Computed values

Within r²SCAN, a Pt-for-Co substitution in MgZrIrCo in F-43m, no. 216 (1 in 8) (remark: doubtful: the cells may be in different spin or electronic states, so their differences needn't come from the stated change) is found to have a substitution energy of -2.84 eV. Within r²SCAN, Hf4Co2SnSb in P-1, no. 2 is found to have a density of states within about 0.4 eV of the Fermi level of 0.646 states/eV per atom and an energy of mixing from Hf2CoSn and Hf2CoSb in the P21/m structure of 1.280 meV/atom. A (110)-oriented surface of Ca3AgIn2 in P4/mmm, no. 123 (7.8 Å film) was studied in vdW-DF3-opt2, where its work function equals 3.52 eV. Within HSE12s, the (001) surface of Sc2ZrN3 in Immm (14.3 Å film) is found to have a density of states within about 0.2 eV of the Fermi level of 0.280 states/eV per atom. Sc4AlInSe2 in P2/m, no. 10 was studied in PBEsol, where its density of states within about 0.4 eV of the Fermi level equals 0.480 states/eV per atom and its energy of mixing from Sc2InSe and Sc2AlSe in the R-3m structure equals 7.245 meV/atom. TiTaGe in I4/mmm, no. 139 was studied in PBEsol, where its volume equals 16.7 Å³/atom. A (110)-oriented surface of Sc4AgZn5 in P4/mmm, no. 123 (9.3 Å film) was studied in r2SCAN+SOC, where its density of states within about 0.2 eV of the Fermi level equals 0.800 states/eV per atom. Within PBEsol, a (100)-oriented surface of Ni3Sn2Sb in Cmcm, no. 63 (11.8 Å film) is found to have a density of states within about 0.2 eV of the Fermi level of 0.619 states/eV per atom. Within r²SCAN, a (11-20)-oriented surface of HfPdNiAl in P-6m2, no. 187 (6.2 Å film) is found to have a density of states within about 0.2 eV of the Fermi level of 0.778 states/eV per atom. ScBiO4 in Cmmm was studied in MACE-MPA-0 (machine-learned potential), where its bulk modulus equals 141 GPa. Within PET-OMat-S (machine-learned potential), NaLa2TlSeS3 in Pm is found to have a volume of 29.0 Å³/atom. When undoped MgSiN2 (Pna21) is measured, the band gap is 5.6 eV (X-ray emission and absorption). Within HSE06, a Sb-for-Mg substitution in orthorhombic magnesium silicon nitride (6.25% Sb) is found to have a computed widest gap near the Fermi level of 1.517 eV, a computed gap between filled and empty levels of 1.517 eV, a net spin moment of the cell of 1 μB and a largest spin moment on one atom of 0.199 μB. Measurements on Fe3Al2Si3 (P-1) find a band gap of 0.18 eV (polycrystal, Arrhenius plot of resistivity). Fe3Al2Si3 in P-1, no. 2 was studied in DD-r2SCANH, where its computed widest gap near the Fermi level equals 0.684 eV and its computed gap between filled and empty levels equals 0.684 eV. An In-for-W substitution (site 1 of 2) in SnW2MoS8 in Pmm2, no. 25 (1 in 4) was studied in LDA (remark: doubtful: it includes the strain energy of another functional's geometry), where its substitution energy equals 4.10 eV. In experiments on undoped TiS2 (1T, P-3m1), the band gap is 0.17 eV. Mo substituting for Ti in 1T-TiS2 in P-3m1 (1 in 9) was studied in HISS, where its computed widest gap near the Fermi level equals 0.567 eV, its computed gap between filled and empty levels equals 0.000 eV, its net spin moment of the cell equals 2 μB and its largest spin moment on one atom equals 1.690 μB. The (001) surface of CdSe in P42/mnm (4.3 Å film) was studied in HSE06, where its surface energy equals 0.29 J/m2. Within HSE06, a Se-for-O substitution in lithium niobite in P63/mmc, no. 194 (2.78% Se) is found to have a lattice constant a of 2.909 Å, a lattice constant c of 10.53 Å, a mean distance from the doped site to its 6 nearest neighbours of 2.377 Å and a change in volume per atom of 2.430 %. Pd5Al6 in C2/m, no. 12 was studied in vdW-DF3-opt1 (remark: doubtful: it includes the strain energy of another functional's geometry), where its formation energy equals -0.81 eV/atom. The (10-10) surface of YPdZn in P-62m (12.5 Å film) was studied in r²SCAN, where its density of states within about 0.2 eV of the Fermi level equals 0.739 states/eV per atom. Within rVV10, a 2D form of Ti2SnPtSe8 in C2/m, no. 12 (1 layer) (remark: doubtful: the gap is so narrow that the bands may be crossed or inverted) is found to have a computed band gap of 0.06 eV. A Mo-for-Ru substitution in RuPd7 in Fm-3m, no. 225 (1 in 4) was studied in HSE06 (remark: doubtful), where its net spin moment of the cell equals 16.29 μB and its largest spin moment on one atom equals 2.889 μB. An Al-for-Si substitution in NpNi2Si2 in I4/mmm, no. 139 (1 in 16) was studied in LDA (remark: doubtful: it includes the strain energy of another functional's geometry), where its substitution energy equals 1.17 eV. A Co-for-Zr substitution in Zr3O in P6322, no. 182 (1 in 18) was studied in LDA, where its density of states within about 0.4 eV of the Fermi level equals 0.781 states/eV per atom, its spin polarisation near the Fermi level equals -3.06 %, its net spin moment of the cell equals 0.713 μB and its largest spin moment on one atom equals 0.750 μB. A W-for-Ta substitution in HfTaSe in P4/nmm, no. 129 (1 in 8) was studied in r2SCAN+D3(BJ), where its density of states within about 0.4 eV of the Fermi level equals 0.479 states/eV per atom.